DFT results

crystal	symmetry	theory	result	lab value
SnSi2S6	C2/c	HSE06	computed Eg^dir 2.91 eV	-
10H-ZnS	P63mc	HSE06	computed Eg^dir 3.39 eV	ZnS (sphalerite, F-43m): band gap = 3.6 eV
K4OsO6	No. 167	HSE06	computed Eg^dir 2.81 eV	-
Zr3TiO8	No. 1	r2SCANh	computed Eg^dir 4.65 eV; computed fundamental gap including spin–orbit effects 4.65 eV; mass per unit volume 5.47 g/cm³; E_compound − E_competing phases 23 meV per atom	-
GaAlAsP	No. 160	HSE06	computed Eg^dir 2.07 eV; computed fundamental gap including spin–orbit effects 1.98 eV; mass per unit volume 3.88 g/cm³; E_compound − E_competing phases 34 meV per atom	-
Cs2SiP2	Ibam	HSE06	computed Eg^dir 2.46 eV; computed fundamental gap including spin–orbit effects 2.03 eV; mass per unit volume 3.52 g/cm³; E_compound − E_competing phases -135 meV per atom	-
Y2MnO4(AsO4)	No. 119	HSE06	computed Eg^dir 3.33 eV	-
AgInSeS	No. 24	r2SCAN	computed Eg^dir 0.64 eV	-
BaAg2SiS4	No. 121	HSE06	computed Eg^dir 2.50 eV; computed fundamental gap including spin–orbit effects 2.00 eV	smallest direct gap = 2.7 eV (powder, diffuse reflectance), band gap = 2.2 eV (powder, diffuse reflectance)
Ba2SrSn2O7	No. 139	HSE06	computed Eg^dir 4.22 eV	-
Bi3AsSe3	No. 160	HSE06	computed Eg^dir 0.13 eV; computed fundamental gap including spin–orbit effects 0.10 eV; mass per unit volume 7.75 g/cm³; E_compound − E_competing phases 26 meV per atom	-
In2Ga3As3S3	No. 157	HSE06	computed Eg^dir 1.63 eV	-